First-principles data

We ran PBE on Pb2SnTiO6 (P4mm) (remark: doubtful) and found that its lattice parameter c is 4.327 angstrom. We ran PBE+D3(BJ) on Al2TeSe (R3m) (remark: doubtful) and found that its lattice parameter c is 24.95 angstrom. We ran rev-vdW-DF2 on PbSnS2 (P4mm) (remark: doubtful) and found that its lattice parameter c is 4.071 angstrom. When CoNiSi4 (R-3m) (-1.6% biaxial strain in the (11-20) plane) is calculated with PBE, the lattice parameter c is 36.80 angstrom, the volumetric mass density is 4.994 g cm⁻³, the ⟨dNN⟩ is 2.276 angstrom, the shortest center-to-vertex distance in the Si coordination polyhedron is 2.241 angstrom, the maximum first-shell Si–neighbour separation r_max is 2.688 angstrom and the strain perpendicular to the (11-20) plane is 1.196 %. When TiTaCo6 (P4/mmm) (+1.2% uniaxial strain along [100]) is calculated with LDA, the lattice parameter c is 7.002 angstrom, the volumetric mass density is 11.00 g cm⁻³, the ⟨dNN⟩ is 2.468 angstrom, the shortest center-to-vertex distance in the Ti coordination polyhedron is 2.455 angstrom, the maximum first-shell Ti–neighbour separation r_max is 2.506 angstrom and the mean lateral strain ε_lat is -0.418 %. We ran PBEsol on BaCaF4 (R-3m) (+1.5% biaxial strain in the (11-20) plane) and found that its lattice parameter c is 20.26 angstrom, its volumetric mass density is 4.233 g cm⁻³, its ⟨dNN⟩ is 2.413 angstrom, its shortest center-to-vertex distance in the Ba coordination polyhedron is 2.601 angstrom, its maximum first-shell Ba–neighbour separation r_max is 2.687 angstrom and its strain perpendicular to the (11-20) plane is -1.787 %. When L-SbOF is calculated with PBE+D3(BJ) (remark: doubtful), the lattice parameter c is 5.485 angstrom. Experiment gives SbOF (Pnma) a = 8.873, b = 4.099, c = 5.483 Å (diffraction, on the paper's own axes). We ran r²SCAN on ZrO2 (P42/nmc) (remark: doubtful: two programs disagree under PBEsol) and found that its lattice parameter c is 5.228 angstrom. In experiments on it, a = 3.64, c = 5.27 Å (tetragonal, high-temperature phase). When CrAu4 (I4/m) (+0.5% uniaxial strain along [100]) is calculated with PBE, the lattice parameter c is 4.073 angstrom, the volumetric mass density is 16.02 g cm⁻³, the ⟨dNN⟩ is 2.876 angstrom, the shortest center-to-vertex distance in the Cr coordination polyhedron is 2.886 angstrom, the maximum first-shell Cr–neighbour separation r_max is 2.926 angstrom and the mean lateral strain ε_lat is -0.205 %. We ran PBEsol on Ga3AlP3Sb (P3m1) (-3% biaxial strain in the (10-10) plane) and found that its lattice parameter c is 12.71 angstrom, its volumetric mass density is 4.388 g cm⁻³, its ⟨dNN⟩ is 2.355 angstrom, its shortest center-to-vertex distance in the Sb coordination polyhedron is 2.529 angstrom, its maximum first-shell Sb–neighbour separation r_max is 2.577 angstrom and its strain perpendicular to the (10-10) plane is 2.159 %. When NaSnP (P63mc) (+3% biaxial strain in the (10-10) plane) is calculated with PBE, the lattice parameter c is 12.10 angstrom, the volumetric mass density is 3.478 g cm⁻³, the ⟨dNN⟩ is 2.746 angstrom, the shortest center-to-vertex distance in the Na coordination polyhedron is 2.984 angstrom, the maximum first-shell Na–neighbour separation r_max is 3.012 angstrom and the strain perpendicular to the (10-10) plane is -1.145 %. Measurements on unstrained NaSnP (P63mc) find a = 3.882, c = 11.68 Å (298 K, powder XRD). When Co3PtGeSi3 (R3) (+0.75% biaxial strain in the (11-20) plane) is calculated with PBE, the lattice parameter c is 8.155 angstrom, the volumetric mass density is 8.929 g cm⁻³, the ⟨dNN⟩ is 2.382 angstrom, the shortest center-to-vertex distance in the Si coordination polyhedron is 2.363 angstrom, the maximum first-shell Si–neighbour separation r_max is 3.036 angstrom and the strain perpendicular to the (11-20) plane is -0.718 %. We ran PBE on YCu4Al8 (I4/mmm) (-1% biaxial strain in the (100) plane) and found that its lattice parameter c is 5.092 angstrom, its volumetric mass density is 4.714 g cm⁻³, its ⟨dNN⟩ is 2.620 angstrom, its shortest center-to-vertex distance in the Y coordination polyhedron is 3.039 angstrom and its maximum first-shell Y–neighbour separation r_max is 3.360 angstrom. In experiments on unstrained YCu4Al8 (Mn12Th type, I4/mmm), a = 8.748, c = 5.146 Å. We ran PBEsol on CdMg2ZnTe4 (P-42m) (-1% uniaxial strain along [100]) and found that its lattice parameter c is 6.389 angstrom, its volumetric mass density is 4.764 g cm⁻³, its ⟨dNN⟩ is 2.701 angstrom, its shortest center-to-vertex distance in the Te coordination polyhedron is 2.649 angstrom, its maximum first-shell Te–neighbour separation r_max is 2.808 angstrom and its mean lateral strain ε_lat is 0.401 %. We ran PBEsol on Zn2SSe (P-4m2) (-1% uniaxial strain along [100]) and found that its lattice parameter c is 5.531 angstrom, its volumetric mass density is 4.852 g cm⁻³, its ⟨dNN⟩ is 2.355 angstrom, its shortest center-to-vertex distance in the Zn coordination polyhedron is 2.332 angstrom and its maximum first-shell Zn–neighbour separation r_max is 2.424 angstrom. We ran LDA on PbBe2Ge2 (P4/nmm) (+1.5% uniaxial strain along [100]) and found that its lattice parameter c is 9.990 angstrom, its volumetric mass density is 7.548 g cm⁻³, its ⟨dNN⟩ is 2.503 angstrom, its shortest center-to-vertex distance in the Pb coordination polyhedron is 3.057 angstrom, its maximum first-shell Pb–neighbour separation r_max is 3.310 angstrom and its mean lateral strain ε_lat is -0.508 %. When MgZnSi2As4 (I-4) (-2.4% uniaxial strain along [110]) is calculated with r²SCAN, the lattice parameter c is 11.03 angstrom, the volumetric mass density is 4.167 g cm⁻³, the ⟨dNN⟩ is 2.393 angstrom, the shortest center-to-vertex distance in the Si coordination polyhedron is 2.352 angstrom, the maximum first-shell Si–neighbour separation r_max is 2.370 angstrom and the mean lateral strain ε_lat is 0.672 %. We ran PBEsol on tetragonal WSi2 (I4/mmm) (-3% uniaxial strain along [100]) and found that its lattice parameter c is 7.851 angstrom, its volumetric mass density is 10.11 g cm⁻³, its ⟨dNN⟩ is 2.592 angstrom, its shortest center-to-vertex distance in the Si coordination polyhedron is 2.592 angstrom, its maximum first-shell Si–neighbour separation r_max is 2.625 angstrom and its mean lateral strain ε_lat is 0.619 %. In experiments on unstrained WSi2 (C11, I4/mmm), a = 3.211, c = 7.868 Å. In experiments on unstrained WSi2 (C11b, I4/mmm), the density is 9870 kg/m³. When Ca3LaGe8 (P-4m2) (+1% biaxial strain in the (100) plane) is calculated with r²SCAN, the lattice parameter c is 13.99 angstrom, the volumetric mass density is 4.901 g cm⁻³, the ⟨dNN⟩ is 2.670 angstrom, the shortest center-to-vertex distance in the Ca coordination polyhedron is 3.149 angstrom, the maximum first-shell Ca–neighbour separation r_max is 3.433 angstrom and the strain perpendicular to the (100) plane is -1.867 %. When Ba4CaO5 (I4/mmm) (-1.6% biaxial strain in the (100) plane) is calculated with PBE, the lattice parameter c is 27.07 angstrom, the volumetric mass density is 5.448 g cm⁻³, the ⟨dNN⟩ is 2.552 angstrom, the shortest center-to-vertex distance in the Ba coordination polyhedron is 2.539 angstrom, the maximum first-shell Ba–neighbour separation r_max is 3.001 angstrom and the strain perpendicular to the (100) plane is 1.147 %. When WZ AlAs (+2.4% biaxial strain in the (10-10) plane) is calculated with PBEsol, the lattice parameter c is 6.747 angstrom, the volumetric mass density is 3.576 g cm⁻³, the ⟨dNN⟩ is 2.465 angstrom, the shortest center-to-vertex distance in the Al coordination polyhedron is 2.465 angstrom, the maximum first-shell Al–neighbour separation r_max is 2.510 angstrom and the strain perpendicular to the (10-10) plane is -1.546 %. When unstrained AlAs (zincblende, F-43m) is measured, the density is 3.76 g/cm³. We ran PBEsol on NiCuAl (P3m1) (+1.2% biaxial strain in the (10-10) plane) and found that its lattice parameter c is 6.031 angstrom, its volumetric mass density is 6.764 g cm⁻³, its ⟨dNN⟩ is 2.471 angstrom, its shortest center-to-vertex distance in the Cu coordination polyhedron is 2.528 angstrom, its maximum first-shell Cu–neighbour separation r_max is 2.680 angstrom and its strain perpendicular to the (10-10) plane is -1.152 %. When EuSrVO4 (I4mm) (-1% uniaxial strain along [100]) is calculated with PBEsol, the lattice parameter c is 12.43 angstrom, the volumetric mass density is 6.681 g cm⁻³, the ⟨dNN⟩ is 2.066 angstrom, the shortest center-to-vertex distance in the V coordination polyhedron is 1.872 angstrom, the maximum first-shell V–neighbour separation r_max is 2.041 angstrom and the mean lateral strain ε_lat is 0.252 %. We ran PBEsol on Fe2SeTe (P-6m2) (remark: doubtful) and found that its lattice parameter c is 4.936 angstrom.